Simulation summary

GePtTi (P-6m2); PBEsol+DMFT; highest long-lived on-site d-electron moment in the paramagnetic (PM) phase: 0.155 Bohr magnetons; largest equal-time local magnetic moment of any d shell: 1.630 Bohr magnetons; quasiparticle mass enhancement factor m*/mb: 1.153
ordered Sc0.5In0.5N (R3m), uniaxial strain ε = +1.5% along [0001]; r²SCANh; computed band gap Eg: 2.16 eV
B2ScTa (Amm2); PBEsol; heat of formation: -0.66 eV/atom
AlGa5N6 (P3m1); HSE06; computed direct gap Eg,dir: 3.461 eV
Sn3Ge2Si3 (P3m1), at 2 GPa; PBEsol (remark: without LO-TO splitting); ω_max(Γ): 376 cm^-1
ZrGa2 (P6/mmm); PBEsol; heat of formation: -0.55 eV/atom
Co5Mo (P-62m); PBEsol; cell volume per atom: 10.9 Å^3/atom
Ag3Cu (P-6m2); PBEsol; cell volume per atom: 15.5 Å^3/atom
fluorite-type CoSi2 (Fm-3m), uniaxial ε_[111] = -3%, ε⊥ = 0; CHGNet 0.3.0 (machine-learned potential); strain energy Es: 7.989 meV atom⁻¹; uniaxial stress σ (positive in tension): -7.332 GPa
Ag5Au (Pmmm); AM05; D(E) averaged from about 0.2 eV below to about 0.2 eV above EF: 0.257 states/eV per atom
CdF6NaRb (P312); optPBE-vdW (remark: doubtful: a missing or small moment may come from starting with too little spin, or none); heat of formation: -2.02 eV/atom
chalcopyrite Sb2SnZn, (110)-plane biaxial strain: +1.5%, cell clamped out of plane; r2SCAN (remark: without LO-TO splitting); ω_max(Γ): 188 cm^-1
Nb3ZnPt4 (I4/mmm); HSE06; computed band gap Eg: 0.00 eV
AgAlMg2 (P63/mmc); EAM (force field); bulk modulus B: 56 GPa
Cu5Ga (Cmmm), (001)-plane biaxial strain: +2%, cell clamped out of plane; r2SCAN; average nearest-neighbor distance ⟨dNN⟩: 2.566 Å; shortest bond length from Cu to its first coordination sphere: 2.554 Å; maximum first-shell Cu–neighbour separation r_max: 2.625 Å
MgPb3S2Se2 (R-3m); HSE06; computed direct gap Eg,dir: 1.080 eV
double perovskite AlNbO6Sr2, uniaxial strain ε = +1.6% along [110]; PBEsol (remark: without LO-TO splitting); ω_max(Γ): 830 cm^-1
Cu3Ga (Pm-3m); optB88-vdW; cell volume per atom: 12.7 Å^3/atom
A15 SiV3 (Pm-3n), uniaxial strain ε = -0.8% along [111]; HSE06; computed band gap Eg: 0.00 eV [experiment: unstrained SiV3 (Pm-3n): band gap = 0 eV (a metal, no gap)]
BiIO2Pb (I4mm); DSH; computed direct gap Eg,dir: 3.419 eV; median optical transition energy E_med: 6.505 eV
AgCo2Ga2 (P-3m1); r2SCAN; lowest zone-center optical phonon frequency (negative if imaginary): -214.0 cm^-1
AlAsHNa (P63mc), at a pressure of 9 GPa; PBE0; lowest zone-center optical phonon frequency (negative if imaginary): 85.72 cm^-1
O6SrTa2 (C2/m); GW (G0W0 from r²SCAN); computed direct gap Eg,dir: 6.361 eV [experiment: O6SrTa2 (orthorhombic, Pnma): band gap = 4.4 eV]
stannite-type CdCu2SnTe4; LDA (remark: without LO-TO splitting); ω_max(Γ): 188 cm^-1 [experiment: highest zone-centre phonon = 196 cm⁻¹ (powder, Raman)]
CdHgPb4S4Se2 (P1); PET-OMat-S (machine-learned potential); cell volume per atom: 28.1 Å^3/atom
BrHSSr (P63mc); r2SCAN (remark: without LO-TO splitting); ω_max(Γ): 2712 cm^-1
Zr2NiSi (P21/m); N12; D(E) averaged from about 0.2 eV below to about 0.2 eV above EF: 1.001 states/eV per atom
CaSF (C2/m); LDA (remark: doubtful); hole effective mass mh* harmonically averaged over directions: 1.016 m₀
SC16 AsGa, under biaxial strain of +1.5% in the (111) plane; PBEsol; cell volume per atom: 21.2 Å^3/atom [experiment: unstrained AsGa (F-43m): volume = 22.59 Å³/atom (diffraction)]
2H-CuO2Y (P63/mmc), uniaxial strain ε = -1.6% along [0001]; MS-B86bl; strain energy Es: 3.657 meV atom⁻¹; uniaxial stress σ (positive in tension): -3.025 GPa
PtS2Se2Ti (P-3m1); BEEF-vdW (remark: doubtful: it relaxed to a cell whose proportions differ from the given one's by over 8%); heat of formation: -0.73 eV/atom
CdGa4P4Se (R3m), uniaxial strain ε = +0.5% along [0001]; PBEsol; lowest zone-center optical phonon frequency (negative if imaginary): 35.79 cm^-1